DFT results

Crystal & Space group & System & Theory & Remark & Result & observed \\
\hline
HfIn & P2$_1$/m & fixed NbIn cell & DFT-HSE06 & - & average DOS within approximately ±0.2 eV of the Fermi level 0.630 states/eV per atom; Fermi velocity averaged over the Fermi surface 3.792 10⁵ m/s & - \\
Ba$_3$Lu$_4$O$_9$ & R3 & biaxially strained by +2.4% in the (10$\bar{1}$0) plane, cell otherwise fixed & DFT-PBEsol & without LO-TO splitting & top zone-centre optical mode 628 cm^-1 & - \\
PtPd6Ag & Fm-3m & on the lattice of PtPd6Cu & DFT-HSE06 & - & calculated energy band gap 0.0 eV & - \\
OsInOCl$_4$ & C2/m & - & DFT (LDA) & doubtful: it includes the strain energy of another functional's geometry & E$_{form}$ -1.0 eV atom⁻¹ & - \\
PbAtI & Cm & - & r²SCAN+rVV10 & - & conduction-band effective mass 0.28 m_0 & - \\
Ti$_2$Se & P6$_3$/mmc & fixed Zr$_2$Se cell & DFT-r2SCAN & - & lowest ω$_{opt}$(Γ) (< 0 if imaginary) 74.98 cm^-1 & - \\
La3CuSnSe7 & P63 & -1.2% biaxial strain in the (0001) plane & DFT-PBEsol & - & volume per atom 25 Å³ per atom & - \\
Mn$_3$Si$_2$Al & Cmmm & fixed Mn$_3$Ga$_2$Al cell & r²SCAN+rVV10 & - & total magnetic moment per atom 1.3 μB per atom & - \\
HfNb$_3$C$_4$ & Pm$\bar{3}$m & - & DFT-r2SCAN & - & average DOS within approximately ±0.2 eV of the Fermi level 0.306 states/eV per atom & - \\
SrPt$_2$Cd$_3$ & P6/mmm & - & DFT-HSE06 & - & lowest ω$_{opt}$(Γ) (< 0 if imaginary) 58.86 cm^-1 & - \\
CdMnTe$_2$ & Pmm2 & - & DFT-HSE06 & not the ground state & largest single-site spin moment (m$_{max}$) 4.692 Bohr magnetons & - \\
GeCl$_4$ & I$\bar{4}$2m & - & r²SCAN+D3(BJ) & - & volume per atom 29 Å³ per atom & GeCl4 (P21/c): volume = 29.76 Å³/atom (193 K, diffraction) \\
Cs$_2$KLa$_3$TeSe$_5$ & Cm & - & DFT-PBEsol & - & static dielectric constant 14 & - \\
Pb$_3$SnS$_2$Se$_2$ & Cmmm & - & PBE0+SOC & - & volume per atom 27 Å³ per atom & - \\
Sn$_2$AsS & R$\bar{3}$m & ε = -3.6% along [11$\bar{2}$0], all other strain components zero & DFT-PBEsol & - & calculated energy band gap 0.0 eV & - \\
ScPtPd2 & P4/mmm & at 10 GPa & DFT (LDA) & - & average DOS within approximately ±0.2 eV of the Fermi level 0.751 states/eV per atom; Fermi velocity averaged over the Fermi surface 3.608 10⁵ m/s & - \\
Sn$_3$Ge$_2$SiN$_8$ & R3m & - & DFT-r2SCAN & - & lattice constant a 6.057 Å; c 14.80 Å; calculated density 6.795 g/cm3; mean nearest-neighbour distance 1.929 Å; shortest center-to-vertex distance in the N coordination polyhedron 1.783 Å; longest center-to-vertex distance in the N coordination polyhedron 2.143 Å & - \\
In5P3AsSb & Cm & +1.5% biaxial strain in the (001) plane & DFT-r2SCAN & - & longest center-to-vertex distance in the In coordination polyhedron 2.821 Å; strain component in the direction normal to (001) -1.337 % & - \\
rock-salt SrO & - & - & DFT-PBEsol & - & isotropic Poisson ratio (VRH) 0.238; longitudinal wave speed c$_L$ in a polycrystal 5.834 km/s; transverse elastic wave velocity in the polycrystal 3.420 km/s; Debye temperature Θ$_D$ from the average sound velocity 439.7 K & Poisson's ratio = 0.21 (cubic, polycrystal, 293 K), longitudinal speed of sound = 5.674 km/s (300 K, Hill average of single-crystal elastic constants), transverse speed of sound = 3.423 km/s (rock salt, single crystal, 298 K, Hill average from single-crystal constants, ultrasonic pulse), Debye temperature = 437.8 K (rock salt, 298 K, from elastic constants, Hill average of single-crystal elastic constants, ultrasonic pulse) \\
SrZn$_2$P$_2$ & P$\bar{3}$m1 & - & GW (G₀W₀@PBE) & - & calculated energy band gap 1.4 eV & optical gap = 1.7 eV (an indirect gap, at an unstated temperature, from a diffuse-reflectance Tauc plot, on a powder) \\
BaGeO$_3$ & R$\bar{3}$ & - & DFT-HSE06 & - & calculated energy band gap 5.1 eV & - \\
Ag$_2$PbSnS$_2$Se$_2$ & C2 & - & DFT-PBEsol & doubtful & average ε$_∞$ 11.18; polarization-averaged long-wavelength refractive index 3.343 & - \\
2H-SnS2 & P-3m1 & +2.25% shear strain between [0001] and [11-20] & HSE06+D3 & - & mean nearest-neighbour distance 2.555 Å; shortest center-to-vertex distance in the Sn coordination polyhedron 2.555 Å; longest center-to-vertex distance in the Sn coordination polyhedron 2.559 Å & - \\
Cu2ZnSiS4 & Pmn21 & at 10 GPa & DFT-r2SCAN & - & lattice constant a 7.072 Å; b-axis lattice constant 6.196 Å; c 5.961 Å; calculated density 4.435 g/cm3; mean nearest-neighbour distance 2.144 Å; shortest center-to-vertex distance in the Cu coordination polyhedron 2.193 Å & Cu2ZnSiS4 (orthorhombic wurtz-stannite, Pmn21) at ambient pressure: density = 3.94 g/cm³ (observed); Cu2ZnSiS4 (Pmn21): a = 7.437, b = 6.4, c = 6.139 Å (296 K, diffraction, on the paper's own axes) \\